Computed values

VWN2 (space group No. 31) by PET-OMat-S (machine-learned potential) → mean atomic volume 11.4 A^3/atom
Tl2NiC2O6 (space group No. 148) by DFT (r2SCAN) → largest local magnetic moment (spin contribution) 1.720 μ_B
Fe2TiO5 (space group No. 36), uniaxial strain ∥ [100]: +3% by DFT-PBE → longest Ti–neighbour distance in the first coordination sphere 2.067 angstrom, mean lateral strain ε_lat -1.151 %
OsNi2Si (space group No. 225) by SevenNet-l3i5 (machine-learned potential) → lowest optical phonon frequency at Γ (imaginary shown as negative) -28.30 1/cm
hexagonal ZnTe (space group No. 186) by DFT-PBE → mean atomic volume 30.7 A^3/atom; vs measured: volume = 27.59 Å³/atom (diffraction)
YGa3 (space group No. 221) by DFT-PBE → average DOS within approximately ±0.2 eV of the Fermi level 0.404 states/eV per atom, shear modulus (VRH average) 36.60 GPa, VRH-averaged elastic modulus E 92.69 GPa, c11 114.3 GPa, c12 41.93 GPa, c44 36.90 GPa
TaSi4C3Ge2 (space group No. 156), at p = 0.5 GPa by rVV10 → volume change -0.556 %
MnPtPdNi (space group No. 47), +3.6% [001]/[100] shear strain by PW91 → average DOS within approximately ±0.2 eV of the Fermi level 0.883 states/eV per atom, Fermi-surface average of vF 3.435 10⁵ m/s, spin polarization P close to the Fermi level -20.60 %, largest local magnetic moment (spin contribution) 3.855 μ_B, E(ε) − E(0) 6.213 meV/atom, shear stress 3.882 GPa
SnGe2 (space group No. 187), +2% (0001) biaxial strain by PET-MAD-S 1.6+D3(BJ) (machine-learned potential) → E(ε) − E(0) 7.639 meV/atom, mean in-plane stress (negative in compression) 2.237 GPa
LaB2O4Cl (space group No. 2), at p = 8 GPa by DFT (r2SCAN) (remark: doubtful) → electron effective mass 2.96 mₑ
Mo2CB (space group No. 166) by DFT-PBE → average DOS within approximately ±0.2 eV of the Fermi level 0.383 states/eV per atom, Fermi-surface average of vF 3.993 10⁵ m/s
LiLaSn2O6 (space group No. 121) by DFT-PBE → enthalpy of formation -2.06 eV/atom
Cd7Pb (space group No. 123) by DFT-PBE → B0 61 GPa
Zn2InVAs4 (space group No. 82) by PET-OMAD-S (machine-learned potential) → shear modulus (VRH average) 16.23 GPa, VRH-averaged elastic modulus E 44.93 GPa, c11 81.82 GPa, c12 58.39 GPa, c13 55.79 GPa, c33 79.46 GPa
Li6O2ClBr (space group No. 123), biaxially strained by +2% in the (001) plane, cell otherwise fixed by DFT-PBEsol → computed energy gap 4.45 eV
Li7TaO6 (space group No. 146) by DFT-PBEsol → computed lowest direct band-gap energy E_dir 4.670 eV
MgSiO3 (space group No. 12) by DFT (LDA) → εs 7.2; vs measured: MgSiO3 (phase not stated): static permittivity = 6 (ceramic, at 1 MHz)
LaMg2 (space group Fd-3m), on the lattice of LaAl2 by DFT (r2SCAN) → average distance from each atom to its closest neighbor 3.038 angstrom, avg. NN distance at the Mg site (6 neighbors) 2.873 angstrom
ScAlN2 (space group No. 166), +1% (0001) biaxial strain by DFT-PBE → mean atomic volume 10.2 A^3/atom
Ga5AlP6 (space group No. 8), +2% (001) biaxial strain by GW (G₀W₀@PBE) → computed energy gap 1.98 eV
Co3NiSi8 (space group No. 65), at p = 4 GPa by DFT-PBE → mean atomic volume 12.6 A^3/atom
IrPdGe (space group P4/nmm) by SevenNet-0 (machine-learned potential) → mean atomic volume 15.7 A^3/atom
ScBi2AlO6 (space group No. 148) by hybrid DFT (HSE06) → computed lowest direct band-gap energy E_dir 3.904 eV
VRuN (space group No. 119) by DFT (r2SCAN) → density 8.479 g/cm³, average distance from each atom to its closest neighbor 1.990 angstrom, a 4.026 angstrom, lattice constant c 8.022 angstrom, avg. NN distance at the V site (3 neighbors) 1.996 angstrom